Task: estimate the HSE06@PBE result for ordered RbTa0.5Nb0.5O3 (space group Pmm2).
Answer: calculated band gap 4.1 eV

Task: estimate the DFT-HSE06 result for Ge2BiSbTe5 (space group R3m) (remark: doubtful: the step to a band edge, which was taken from another method's bands, may not hold here).
Answer: calculated band gap 0.4 eV

Q: What does DFT (LDA) give for α-Ti3C2Si (+1.6% biaxial strain in the (0001) plane)?
A: The calculated band gap is 0.0 eV.
As measured, unstrained Ti3C2Si (P63/mmc) has a band gap of 0 eV (a metal, no gap).

Task: estimate the GW (G₀W₀@PBE) result for wurtzite aluminium arsenide (space group P63mc).
Answer: calculated band gap 2.4 eV
As measured, AlAs (F-43m) has a band gap of 2.16 eV (approximate).

Task: estimate the optB88-vdW result for the lithium rhodium mercury silicide Li4Rh2HgSi (space group R3m).
Answer: calculated band gap 0.0 eV

Task: estimate the DFT-PBEsol result for the cesium copper oxide Cs3CuO (space group P63/mmc) (+0.5% uniaxial strain along [1-100]).
Answer: calculated band gap 1.6 eV

Q: What does PBEsol+D3(BJ) give for ZnSiO3 (space group R32) (+2% biaxial strain in the (0001) plane)?
A: The calculated band gap is 2.8 eV.

Q: What does DFT-PBEsol give for KFe2Se3 (space group Cmcm)?
A: The calculated band gap is 0.0 eV.